DFT results

Formula; Symmetry; System; Functional; Remark; Result; experiment
manganese monoxide; Cmc21; -; vdW-DF-cx; -; max. atomic spin moment m_s 4.201 μB; MnO (rock-salt, Fm-3m): ordered moment 4.7 μB (for Mn)
FrFeF6; R-3m; on the lattice of FrRuF6; DFT-PBEsol; doubtful: two programs disagree under PBEsol; max. atomic spin moment m_s 2.244 μB; -
Cs2RuBr2Cl4; I4/mmm; -; DFT (r2SCAN); -; max. atomic spin moment m_s 1.435 μB; -
GeCu2O4; C2/c; -; mBEEF; -; max. atomic spin moment m_s 0.683 μB; GeCu2O4 (I41/amd): ordered moment 0.89 μB (for Cu, roughly, at 2 K, by neutron diffraction, on a powder)
Mn2CoAl; F-43m; -; PBEsol+SOC; -; "max. atomic spin moment m_s 3.056 μB; largest absolute orbital contribution to an atom's magnetic moment 0.061 μB"; -
NiPbF6; R-3; -; DFT-PBEsol; -; max. atomic spin moment m_s 1.637 μB; -
NiSc2S4; C2/m; -; PBEsol+U+SOC; not the ground state; "max. atomic spin moment m_s 1.554 μB; largest absolute orbital contribution to an atom's magnetic moment 0.167 μB"; -
stranskiite (CuZn2As2O8); -; -; PBEsol+SOC; -; "max. atomic spin moment m_s 0.598 μB; largest absolute orbital contribution to an atom's magnetic moment 0.094 μB"; -
Fr2MoOI5; I4mm; -4.5% uniaxial strain along [110], other dimensions held; r2SCANh; not the ground state; "max. atomic spin moment m_s 0.473 μB; energy relative to the unstrained structure 4.150 meV per atom; σ (uniaxial, tension positive) -0.699 GPa"; -
barium monoferrite (BaFe2S4); I4/m; -; PBEsol+SOC; -; "max. atomic spin moment m_s 2.890 μB; largest absolute orbital contribution to an atom's magnetic moment 0.042 μB"; -
Cd3Mn3Se4Te2; P3m1; -; hybrid DFT (HSE06); not the ground state; max. atomic spin moment m_s 4.599 μB; -
cubic MnZrF6; Fm-3m; +0.5% biaxial strain in the (001) plane; DFT-PBEsol; -; "max. atomic spin moment m_s 4.358 μB; energy relative to the unstrained structure 0.488 meV per atom; mean biaxial stress (tension positive) 0.888 GPa"; -
CoPtF6; R-3; -1.6% biaxial strain in the (10-10) plane; hybrid DFT (HSE06); -; "max. atomic spin moment m_s 2.736 μB; energy relative to the unstrained structure 1.626 meV per atom; mean biaxial stress (tension positive) -1.241 GPa"; -
CuSnF6; P-1; -4.5% uniaxial strain along [010], other dimensions held; DFT-PBEsol; -; "max. atomic spin moment m_s 0.752 μB; energy relative to the unstrained structure 3.416 meV per atom; σ (uniaxial, tension positive) -1.849 GPa"; -
Ba2LaRuO6; R-3; -0.75% biaxial strain in the (0001) plane; HLE17; not the ground state; max. atomic spin moment m_s 2.124 μB; unstrained Ba2LaRuO6 (P-1): ordered moment 1.96 μB (powder, for Ru, neutron diffraction)
CoTaO3; R-3; -; hybrid DFT (HSE06); -; max. atomic spin moment m_s 2.210 μB; -